Simulation summary

tetragonal CsNa$_2$BP$_2$ (I4/mmm) / HSE06 / calculated electronic band gap: 2.68 eV
Li2Zn(CO3)2 (P-1) / r²SCAN / heat of formation: -1.80 eV atom⁻¹
ilmenite-type CaPbO$_3$ (R$\bar{3}$) / r²SCAN / shear modulus μ: 48 GPa / modulus of elasticity in tension: 127 GPa
Ba3Y2Fe3O12 (P1) / r²SCAN+U / cell volume per atom: 13.7 Å³/atom
triclinic LiMnBO$_3$ (P$\bar{1}$) / r²SCAN+U / cell volume per atom: 10.2 Å³/atom [expt.: LiMnBO3 (P-6): volume = 10.11 Å³/atom (diffraction)]
trigonal AuScP$_2$Se$_6$ (P$\bar{3}$1c) / r²SCAN+rVV10 / cell volume per atom: 24.1 Å³/atom
trigonal Na$_2$ThP$_2$ (P$\bar{3}$m1) / r²SCAN+rVV10 / ρ$_{calc}$: 4.64 g/cc / energy relative to the most stable decomposition products: -17 meV atom⁻¹ / cohesive energy per atom: 4.17 eV atom⁻¹
trigonal KAu$_3$Se$_2$ (P$\bar{3}$m1), compare: mixture / LDA / volume in the local-density approximation: 25.11 Å³/atom / energy of formation ΔE$_f$ (DFT-LDA): -0.323 eV atom⁻¹